DFT results

1. wurtzite MgTe in P63mc, at 3 GPa: r2SCAN0 computed electronic band gap 4.59 eV [observed: MgTe (β, wurtzite, P63mc) at ambient pressure: band gap 3.49 eV (direct)]
2. Al$_{2}$NP in P3m1, No. 156, biaxially strained by -2.4% in the (0001) plane: hybrid DFT (HSE06) computed electronic band gap 0.00 eV
3. Ta2W3Ge2Si8 in Fmm2, +3% biaxial strain in the (001) plane, other dimensions held: optB88-vdW computed electronic band gap 0.00 eV
4. ThPtSn in F-43m: hybrid DFT (HSE06) computed electronic band gap 1.10 eV
5. wurtzite zinc sulfide in P6$_{3}$mc, No. 186, biaxially strained by -1% in the (0001) plane: PW91 computed electronic band gap 2.04 eV [observed: unstrained ZnS (2H, P63mc): band gap 3.91 eV (2 K, gap at Gamma)]
6. Cd$_{2}$Zn$_{3}$SeTe$_{4}$ in R3m, No. 160, -1.6% [1$\bar{1}$00] uniaxial strain: DFT-PBEsol computed electronic band gap 0.44 eV
7. Rb$_{2}$Sn$_{2}$Cl$_{3}$I$_{3}$ in Pmmm, No. 47, pressurized to 0.5 GPa: DFT-PBEsol computed electronic band gap 0.00 eV
8. Nb$_{2}$CS$_{2}$, isolated sheet, uniaxially strained by +3% along a shortest lattice vector: DFT (r2SCAN) computed electronic band gap 0.00 eV
9. InGa2As3 in I-4m2, -1.6% biaxial strain in the (001) plane: DFT-PBEsol (remark: doubtful: the gap is so narrow that the bands may be crossed or inverted) computed electronic band gap 0.04 eV
10. B$_{4}$N$_{3}$P in Cm, No. 8, biaxially strained by +1.5% in the (001) plane: DFT-PBEsol computed electronic band gap 1.39 eV
11. Ba$_{2}$SnTiO$_{6}$ in R$\bar{3}$m, No. 166, lattice parameters set to Pb$_{2}$SnTiO$_{6}$ values: DFT-PBEsol computed electronic band gap 2.65 eV
12. K$_{2}$SiF$_{6}$ (potassium hexafluorosilicate) in Fm$\bar{3}$m, No. 225, biaxially strained by -1% in the (111) plane: HSE06@PBE computed electronic band gap 10.50 eV [observed: unstrained K2SiF6 (Fm-3m): optical gap 9.6 eV (powder, 7.3 K, exciton peak in synchrotron VUV luminescence excitation spectrum)]
13. LuRhCo in Imma: PW91 computed electronic band gap 0.00 eV
14. CrNbS$_{2}$Se$_{2}$ in P2/m, No. 10, -2.4% [010] uniaxial strain: rev-vdW-DF2 computed electronic band gap 0.00 eV
15. Cu$_{2}$ZnSnSe$_{4}$ (CZTSe) in I$\bar{4}$2m, No. 121, biaxially strained by -0.8% in the (001) plane: hybrid DFT (HSE06) computed electronic band gap 0.62 eV [observed: unstrained Cu2ZnSnSe4 (kesterite, I-4): band gap 1.05 eV (300 K, direct)]
16. defect chalcopyrite CdIn2Te4 in I-4, +1.6% uniaxial strain along [001]: DFT-PBEsol computed electronic band gap 0.77 eV [observed: unstrained CdIn2Te4 (I-4): band gap 1.15 eV (293 K, indirect, unpolarized, optical absorption)]